Computed values

Sc2AlN3 (P-3m1) by GLLB-SC => theoretical energy band gap 1.8 eV
wurtzite mercury sulfide(11-20) surface, 4.2 Å slab by hybrid DFT (HSE06) => theoretical energy band gap 2.4 eV [lab value: bulk HgS (P3121): band gap = 2.0 eV (red form)]
NiGe (nickel germanide), (100) slab, around 8 Å in thickness by PBE+SOC => theoretical energy band gap 0.0 eV
NaC (Immm) by HSEsol => theoretical energy band gap 4.7 eV
C54 titanium disilicide(001) surface (Fddd), 4.2 Å slab by vdW-DF-cx => theoretical energy band gap 0.0 eV [lab value: bulk TiSi2 (face-centred orthorhombic, Fddd): band gap = 0 eV (a metal, no gap)]
GaAlN2 (P3m1), (11-20) surface, 9.4 Å film by GLLB-SC => theoretical energy band gap 4.4 eV
HfZrTi2O8 (I-4) by B3LYP+D3(BJ) => theoretical energy band gap 5.1 eV
Ga2AlP2As(11-20) surface (P3m1), 7.8 Å slab by HSE06@PBE => theoretical energy band gap 1.8 eV
Sc2GaAlN4(110) surface (P4/mmm), 10.8 Å slab by DFT (PBE) => theoretical energy band gap 0.4 eV
In6PN5(10-10) surface (P31m), 5.5 Å slab by DFT (PBEsol) => theoretical energy band gap 0.7 eV
PdCo2Si6(10-11) surface (P-3m1), 9.3 Å slab by DFT (LDA) => theoretical energy band gap 0.0 eV
KAlF4 (potassium tetrafluoroaluminate) (I-4m2), (100) surface, 11.0 Å slab by HSE06@PBE => theoretical energy band gap 8.3 eV
AlSb (aluminum antimonide) by GW (G0W0@PBE) => theoretical energy band gap 1.6 eV [lab value: band gap = 1.6 eV (sphalerite, 298 K)]
HgZnS2(11-20) surface (P3m1), 3.9 Å slab by DFT (PBEsol) => theoretical energy band gap 2.2 eV
N-melilite (Y2Si3N4O3) by PBE0@PBE => theoretical energy band gap 4.9 eV
Na2Au(101) surface (I4/mcm), 6.5 Å slab by r²SCAN+SOC => theoretical energy band gap 0.0 eV
Cu3Bi2 (P-3m1), sheet, 3 layers by PBE+D3(BJ) => theoretical energy band gap 0.0 eV
Rh (rhodium), (111) surface, 6.5 Å slab by DFT (PBE) => theoretical energy band gap 0.0 eV [lab value: bulk Rh (Fm-3m): band gap = 0 eV (a metal, no gap)]
Cu2Sb (dicopper antimonide), (100) slab, around 8 Å in thickness by DFT (PBE) => theoretical energy band gap 0.0 eV
Bi4Se3Te3 (C2/m) by revPBE+D3 => theoretical energy band gap 0.3 eV
In3Al2P5(11-20) surface (R3m), 6.1 Å slab by DFT (PBE) => theoretical energy band gap 0.8 eV [lab value: In3Al2P5 (alloy, P63mc): band gap = 2.23 eV (nanostructure, 300 K, photoluminescence)]
rock-salt silver iodide by DFT (PBEsol) => theoretical energy band gap 0.4 eV [lab value: AgI (wurtzite, P63mc): band gap = 2.8 eV (300 K)]
Pb2ZrTiO6 (Amm2) by DFT (LDA) => theoretical energy band gap 2.2 eV
Al6As5P(10-10) surface (P31m), 18.1 Å slab by hybrid DFT (HSE06) => theoretical energy band gap 2.2 eV